First-principles data

crystal; symmetry; case; functional; remark; result; measured
(10-10)-oriented hexagonal mercury(II) sulfide surface; P63mc, #186; 10.8 Å thick film; DFT-PBE; -; valence band maximum below the vacuum level 5.0 eV; HgS (phase not stated): ionisation energy 5.9 eV (photoelectric threshold)
(0001)-oriented rhombohedral metallic silver surface; R-3m, #166; 21.0 Å thick film; DFT-PBEsol; -; WF 4.6 eV; Ag (Fm-3m): work function 4.35 eV (UPS)
(11-20)-oriented trigonal Al3SbAs2 surface; P3m1, #156; 6.3 Å thick film; HSE06@PBE; -; valence band maximum below the vacuum level 5.5 eV; -
rhombohedral HfZr2Se6; R-3, #148; two-dimensional (2D) nanosheet, N = 2 layers; PBE+D3(BJ); -; conduction band minimum below the vacuum level 5.2 eV; -
rutile hafnium(IV) oxide; -; -; DFT-r2SCAN; -; theoretical energy band gap 4.4 eV; HfO2 (monoclinic, P21/c): band gap 5.7 eV
tetragonal Mn2ZnAl; P4/mmm, #123; -; DFT-PBE; -; magnetic moment 1.3 Bohr magnetons per atom; -
rhombohedral In2TeSe; R3m, #160; two-dimensional (2D) nanosheet, N = 2 layers; PBE+D3(BJ); -; cleavage energy 0.3 J m-2; -
tetragonal MgHg4S5; I-4m2, #119; P substitutional on S (site 2 of 3), P doping level: 10%; DFT-HSE06; -; "theoretical width of the largest electronic gap close to E_F 0.668 eV; theoretical E_LUMO − E_HOMO 0.000 eV"; -
monoclinic TaW3S8; Cm, #8; -; r²SCAN+rVV10; doubtful; density of states within about 0.4 eV of the Fermi energy 0.214 states/eV per atom; -
Hf5ZrNi3Pt3Ge6; Pmm2; -; DFT-r2SCAN; -; "hole effective mass (harmonic mean over directions) 0.444 m₀; enthalpy of mixing ΔH_mix from the P-4m2 end members Zr2NiPtGe2 and Hf2NiPtGe2 -1.384 meV per atom"; -
BiSb; P2/m; (001) surface, 12.8 Å film; PET-MAD-S 1.6 (machine-learned potential); -; surface energy γ 0.2 J m-2; -
CsCNS; -; thin (100)-oriented layer, ~8 Å thick, outermost S replaced by Te; DFT-PBE; -; valence band maximum below the vacuum level 5.1 eV; -
(010)-oriented monoclinic SnGeSb2Te5 surface; Cm, #8; 6.1 Å thick film; DFT-PBEsol; -; conduction band minimum below the vacuum level 3.8 eV; -
rhombohedral Si3Ge3N8; R3, #146; neutral N-site vacancy (next to 3 Ge), supercell size: 28 atoms; PBE+D3; -; "theoretical width of the largest electronic gap close to E_F 1.583 eV; theoretical E_LUMO − E_HOMO 0.000 eV"; -
rock-salt ZrN; Fm-3m; -; WC; doubtful: it includes the strain energy of another functional's geometry; formation energy per atom -2.2 eV atom⁻¹; formation enthalpy -87 kcal/mol (298 K)
(11-20)-oriented rhombohedral In2GaAl2As5 surface; R3m, #160; 8.3 Å thick film; r²SCAN+rVV10; doubtful: it includes the strain energy of another functional's geometry; surface energy γ 0.8 J m-2; -
(11-20)-oriented AlB2-type hafnium diboride surface; -; 7.8 Å thick film; DFT-r2SCAN; -; surface energy γ 3.8 J m-2; -
(100)-oriented tetragonal SiGeO4 surface; P-421m, #113; 8.7 Å thick film; PBE+D3(BJ); doubtful: it includes the strain energy of another functional's geometry; surface energy γ 1.2 J m-2; -
HfSn2S5Se; P3m1; neutral Hf interstitial, 36-atom cell, from the pure elements; PBE+D3(BJ); doubtful; formation enthalpy -2.1 eV; -
ilmenite-type MnNiO3; R-3; (0001) surface, 13.7 Å film; DFT-PBE; "not the ground state; doubtful"; conduction band minimum below the vacuum level 4.6 eV; -
HfVSi4; Amm2; (010) surface, 8.9 Å film; DFT-PBE; -; density of states within about 0.2 eV of the Fermi energy 0.506 states/eV per atom; -
Cu3Al; Pmmn; (100) surface, 8.3 Å film; DFT-PBEsol; -; surface energy γ 1.6 J m-2; -
Ga4Al2P5N; C2; -; DFT-r2SCAN; -; atomic volume 18 Å³ per atom; -
(110)-oriented orthorhombic TiSnS4 surface; Imma, #74; 7.5 Å thick film; DFT-PBE; -; conduction band minimum below the vacuum level 5.4 eV; -